Calculated properties

We ran DFT-PBEsol on wolfram and found that its density of states within about 0.2 eV of the Fermi level is 0.450 states/eV per atom, its mean Fermi velocity is 8.246 10⁵ m/s, its shear modulus (Hill average) is 157.0 GPa, its Young's modulus (Hill average) is 405.9 GPa, its elastic constant C11 is 548.1 GPa and its elastic constant C12 is 215.3 GPa. In experiments on it, the shear modulus is 161 GPa (approximate value), the Young's modulus is 407 GPa (bcc, 293 K), the C11 is 500 GPa (single crystal, 298 K) and the C12 is 204.5 GPa (single crystal, 298 K). We ran DFT-PBE on SbNbBi2Br2 in No. 187 and found that its density of states within about 0.2 eV of the Fermi level is 0.500 states/eV per atom. When La2TiVO6 in No. 123 is calculated with DFT-PBE, the density of states within about 0.2 eV of the Fermi level is 0.467 states/eV per atom, the spin polarisation near the Fermi level is 24.73 % and the largest spin moment on one atom is 1.500 μB. We ran DFT (LDA) on InCu2 in P-3m1 and found that its density of states within about 0.2 eV of the Fermi level is 0.315 states/eV per atom. We ran DFT-PBE on AgCuO4 in Amm2 and found that its density of states within about 0.2 eV of the Fermi level is 0.705 states/eV per atom. When ZrTa2VN4 in Cmmm (at 3 GPa) is calculated with WC, the density of states within about 0.2 eV of the Fermi level is 0.464 states/eV per atom and the spin polarisation near the Fermi level is 4.25 %. We ran DFT (LDA) on Al2Cd in No. 139 (remark: doubtful) and found that its density of states within about 0.2 eV of the Fermi level is 0.376 states/eV per atom. We ran DFT-PBE on AuCu4Al5 in No. 12 and found that its density of states within about 0.2 eV of the Fermi level is 0.217 states/eV per atom. When KBaFe4As4 in No. 12 ((100) biaxial strain, ε = +1.5%) is calculated with DFT-PBEsol, the density of states within about 0.2 eV of the Fermi level is 0.831 states/eV per atom, the spin polarisation near the Fermi level is -35.98 %, the largest spin moment on one atom is 0.472 μB, the energy relative to the unstrained cell is 2.633 meV/atom and the mean in-plane stress, positive in tension is 1.048 GPa. When Al2B2Sb3P in No. 187 is calculated with PBE+D3(BJ), the density of states within about 0.2 eV of the Fermi level is 0.403 states/eV per atom. When Fe6PdNi in No. 123 ((001) biaxial strain, ε = -4.5%) is calculated with DFT-PBEsol (remark: doubtful), the density of states within about 0.2 eV of the Fermi level is 0.996 states/eV per atom and the spin polarisation near the Fermi level is -57.92 %. When Ru4IrNi3 in Fmm2 (-3% biaxial strain in the (010) plane, other dimensions held) is calculated with DFT-PBE, the density of states within about 0.2 eV of the Fermi level is 1.244 states/eV per atom. We ran DFT-PBEsol on B2 RuGa in No. 221 and found that its density of states within about 0.2 eV of the Fermi level is 0.873 states/eV per atom and its mean Fermi velocity is 4.928 10⁵ m/s. When iron palladium in No. 166 ((0001)-plane biaxial strain: -3%, cell clamped out of plane) is calculated with DFT (LDA), the density of states within about 0.2 eV of the Fermi level is 0.794 states/eV per atom, the mean Fermi velocity is 4.197 10⁵ m/s, the spin polarisation near the Fermi level is -46.88 % and the largest spin moment on one atom is 2.668 μB. In experiments on unstrained FePd (CuAuI type, P4/mmm), the ordered moment is 2.85 μB (for Fe). We ran DFT (LDA) on Ti2P2As3I3 in No. 8 and found that its density of states within about 0.2 eV of the Fermi level is 0.402 states/eV per atom. We ran DFT-PBE on TiIn in No. 123 (at the lattice parameters of TiAl) and found that its density of states within about 0.2 eV of the Fermi level is 0.708 states/eV per atom and its mean Fermi velocity is 3.913 10⁵ m/s. When Cu2OS in No. 187 (under 10 GPa) is calculated with DFT-r2SCAN, the density of states within about 0.2 eV of the Fermi level is 0.713 states/eV per atom and the mean Fermi velocity is 2.834 10⁵ m/s. We ran DFT-PBE on cubic Mn3Ga in Fm-3m (+4.5% uniaxial strain along [110]) and found that its density of states within about 0.2 eV of the Fermi level is 0.781 states/eV per atom, its mean Fermi velocity is 1.873 10⁵ m/s and its largest spin moment on one atom is 2.758 μB. When unstrained Mn3Ga (I4/mmm) is measured, the ordered moment is 3 μB (powder, for Mn, neutron diffraction). When HfVWN3 in No. 156 (under 4.5 GPa) is calculated with DFT-r2SCAN (remark: doubtful: the cell's symmetry or starting geometry may have kept it from a lower structure), the density of states within about 0.2 eV of the Fermi level is 0.516 states/eV per atom. When MnNi3Al2 in P4/mmm (-1.5% uniaxial strain along [100]) is calculated with DFT-PBEsol, the density of states within about 0.2 eV of the Fermi level is 0.541 states/eV per atom, the spin polarisation near the Fermi level is -19.85 %, the largest spin moment on one atom is 3.409 μB, the energy relative to the unstrained cell is 0.659 meV/atom and the uniaxial stress, positive in tension is -1.260 GPa. When WMo5 in C2/m is calculated with LAK, the density of states within about 0.2 eV of the Fermi level is 0.492 states/eV per atom. We ran DFT-PBEsol on ordered Hf0.25Zr0.75Si in No. 6 (sheared by +1.2% between the [100] and [010] axes) and found that its density of states within about 0.2 eV of the Fermi level is 0.258 states/eV per atom, its energy relative to the unstrained cell is 0.665 meV/atom and its shear stress is 1.030 GPa. When Zr2FeNi3 in No. 166 is calculated with optB88-vdW, the density of states within about 0.2 eV of the Fermi level is 1.151 states/eV per atom, the spin polarisation near the Fermi level is -32.99 % and the largest spin moment on one atom is 1.275 μB. We ran r²SCAN+rVV10 on hafnium(IV) telluride in No. 164 (uniaxial strain ε = -1.5% along [1-100]) and found that its density of states within about 0.2 eV of the Fermi level is 0.170 states/eV per atom, its mean Fermi velocity is 4.095 10⁵ m/s, its energy relative to the unstrained cell is 1.684 meV/atom and its uniaxial stress, positive in tension is -1.191 GPa. When CaCu5-type lanthanum pentanickel ((0001)-plane biaxial strain: +1.6%, cell clamped out of plane) is calculated with DFT-PBEsol, the density of states within about 0.2 eV of the Fermi level is 1.027 states/eV per atom, the spin polarisation near the Fermi level is -31.63 %, the largest spin moment on one atom is 0.367 μB, the energy relative to the unstrained cell is 6.842 meV/atom and the mean in-plane stress, positive in tension is 5.099 GPa. When Na2AsF in No. 187 (under 5 GPa) is calculated with DFT-PBE, the density of states within about 0.2 eV of the Fermi level is 0.133 states/eV per atom. When CrMnP2S6 in C2 is calculated with rev-vdW-DF2 (remark: doubtful: the average over energy may be far from the value at the Fermi level itself, and can even change the other way), the density of states within about 0.2 eV of the Fermi level is 0.221 states/eV per atom and the spin polarisation near the Fermi level is -91.96 %. We ran DFT-PBEsol on SbTe4 in No. 124 (at the lattice parameters of NbTe4) (remark: doubtful) and found that its density of states within about 0.2 eV of the Fermi level is 0.693 states/eV per atom. When In2NP in P3m1 is calculated with PBE+D4, the density of states within about 0.2 eV of the Fermi level is 0.123 states/eV per atom. When beta′-ZnAg is calculated with DFT-r2SCAN, the density of states within about 0.2 eV of the Fermi level is 0.234 states/eV per atom and the mean Fermi velocity is 14.68 10⁵ m/s. We ran DFT-PBEsol on epsilon-tantalum(III) nitride in No. 189 ((0001) biaxial strain, ε = -3%) and found that its density of states within about 0.2 eV of the Fermi level is 0.094 states/eV per atom, its energy relative to the unstrained cell is 46.80 meV/atom and its mean in-plane stress, positive in tension is -22.35 GPa. When AuPb2Sn2 in No. 37 ((001) biaxial strain, ε = +1%) is calculated with rev-vdW-DF2, the density of states within about 0.2 eV of the Fermi level is 0.553 states/eV per atom, the energy relative to the unstrained cell is 0.632 meV/atom and the mean in-plane stress, positive in tension is 0.402 GPa.